Calculated properties

When BaLa2O4 (barium lanthanum oxide) (No. 63) (+1.5% uniaxial strain parallel to [100]) is calculated with GW (G0W0@r²SCAN), the theoretical lowest direct band-gap energy E_dir is 3.957 eV.
When C10H10Cl2CdN6O2 (No. 2) is calculated with HSE06+D3(BJ), the theoretical lowest direct band-gap energy E_dir is 3.847 eV.
When Sr2Ti3O8 (C2/m) is calculated with GW (G0W0@PBEsol), the theoretical lowest direct band-gap energy E_dir is 5.069 eV.
We ran DFT (LDA) on InAl3PSb3 (No. 160) and found that its theoretical lowest direct band-gap energy E_dir is 0.342 eV.
We ran DD-r²SCANH on Na2ZnSiSe4 (I-42m) (on the lattice of Na2CdSiSe4) and found that its theoretical lowest direct band-gap energy E_dir is 2.798 eV and its median photon energy of the optical transitions is 7.204 eV.
When La2Ti2O5Se2 (No. 139) (at the lattice parameters of La2Hf2O5Se2) is calculated with hybrid DFT (HSE06), the theoretical lowest direct band-gap energy E_dir is 1.393 eV and the median photon energy of the optical transitions is 6.074 eV.
When Ca3Ga2O6 (calcium gallium oxide) (No. 139) is calculated with GW (G0W0@PBE) (remark: doubtful: the differences between the cells may be largely numerical noise or rounding), the theoretical lowest direct band-gap energy E_dir is 4.042 eV.
We ran hybrid DFT (HSE06) on Ga5N2P2As (No. 44) (+2% uniaxial strain parallel to [010]) and found that its theoretical lowest direct band-gap energy E_dir is 1.320 eV.
When Cu4CdHgBr8 (copper cadmium mercury bromide) (No. 38) is calculated with DFT (LDA), the theoretical lowest direct band-gap energy E_dir is 0.330 eV.
When CaBi2O6 (calcium bismuth oxide) (No. 162) (under biaxial strain of +1% in the (10-10) plane) is calculated with hybrid DFT (HSE06) (remark: doubtful: two programs disagree under PBEsol), the theoretical lowest direct band-gap energy E_dir is 3.012 eV.
We ran rev-vdW-DF2 on ordered InSe0.5S0.5 (No. 187) and found that its theoretical lowest direct band-gap energy E_dir is 0.378 eV.
We ran B1WC on SrHF (No. 129) and found that its theoretical lowest direct band-gap energy E_dir is 3.853 eV.
We ran DFT (r2SCAN) on BaMgAg2V2O8 (No. 147) (+1.6% uniaxial strain parallel to [0001]) and found that its theoretical lowest direct band-gap energy E_dir is 3.176 eV.
We ran evGW0@r²SCAN on C5FeO5 (No. 15) (under biaxial strain of -1% in the (001) plane) and found that its theoretical lowest direct band-gap energy E_dir is 6.808 eV.
When CaV2O6 (calcium vanadium oxide) (No. 12) (under biaxial strain of +1.2% in the (001) plane) is calculated with DD-r²SCANH, the theoretical lowest direct band-gap energy E_dir is 5.511 eV.
We ran DFT (r2SCAN) on SrCaRuH6 (strontium calcium ruthenium hydride) (No. 216) and found that its theoretical lowest direct band-gap energy E_dir is 2.696 eV.
When CaCd2SSe2 (Imm2) is calculated with DFT (r2SCAN), the theoretical lowest direct band-gap energy E_dir is 1.817 eV.
When palmierite-type Ba3V2O8 ((0001) in-plane biaxial strain of +2%, no out-of-plane cell relaxation) is calculated with hybrid DFT (HSE06), the theoretical lowest direct band-gap energy E_dir is 5.562 eV and the direction-averaged in-plane stress σ_ip (positive for tension) is 2.843 GPa. Experiment gives unstrained Ba3V2O8 (rhombohedral, R-3m) an optical gap of 4.0 eV (fundamental absorption boundary, optical absorption).
When Rb2CdGeTe4 (I-42m) is calculated with GW (G0W0@PBEsol), the theoretical lowest direct band-gap energy E_dir is 1.938 eV.
We ran GW (G0W0@r²SCAN) on Al2Se3 (aluminum selenide) (No. 33) (uniaxial strain ∥ [100]: +1.6%, transverse dimensions constant) and found that its theoretical lowest direct band-gap energy E_dir is 2.005 eV. As measured, unstrained Al2Se3 (wurtzite, P63mc) has a band gap of 3.1 eV (298 K).
When Sn3TeSe5 (No. 146) is calculated with HSE06+D3(BJ), the theoretical lowest direct band-gap energy E_dir is 1.153 eV.
When Pb6STe5 (No. 12) (under biaxial strain of -1% in the (010) plane) is calculated with hybrid DFT (HSE06), the theoretical lowest direct band-gap energy E_dir is 1.095 eV.
When Y2SnTe4 (yttrium tin telluride) (No. 8) (under 1 GPa) is calculated with revM06, the theoretical lowest direct band-gap energy E_dir is 2.476 eV.
When N (P-1) (+1.5% uniaxial strain along [010], other dimensions held) is calculated with r²SCAN+D3(BJ), the theoretical lowest direct band-gap energy E_dir is 7.628 eV. Experimentally, N2 (Pa-3) has an optical gap of 8.5 eV (film, 6 K, VUV absorption).
We ran DFT-PBEsol on rutile SnO2 and found that its theoretical lowest direct band-gap energy E_dir is 0.836 eV. In experiments on it, the band gap is 3.6 eV (n-type).
We ran B3PW91 on delafossite ScAgO2 (No. 166) and found that its theoretical lowest direct band-gap energy E_dir is 4.545 eV.
We ran hybrid DFT (HSE06) on Al8PAs4Sb3 (No. 160) and found that its theoretical lowest direct band-gap energy E_dir is 1.206 eV.
When Be2Si2P3Sb (No. 5) (at the lattice parameters of Be2Si2P3As) is calculated with hybrid DFT (HSE06), the theoretical lowest direct band-gap energy E_dir is 1.302 eV.
When BeZn5Se2Te4 (No. 156) is calculated with DFT (r2SCAN), the theoretical lowest direct band-gap energy E_dir is 1.267 eV.
We ran GW (G0W0@PBEsol) on BaTa2Se2S4 (No. 8) (under 2 GPa) and found that its theoretical lowest direct band-gap energy E_dir is 1.951 eV.
When Li9BiSb2 (lithium bismuth antimonide) (No. 71) (under biaxial strain of -1.5% in the (001) plane) is calculated with DFT-PBEsol, the theoretical lowest direct band-gap energy E_dir is 0.665 eV.
When SnGeSSe (No. 11) (under biaxial strain of +1% in the (001) plane) is calculated with B3LYP, the theoretical lowest direct band-gap energy E_dir is 2.297 eV.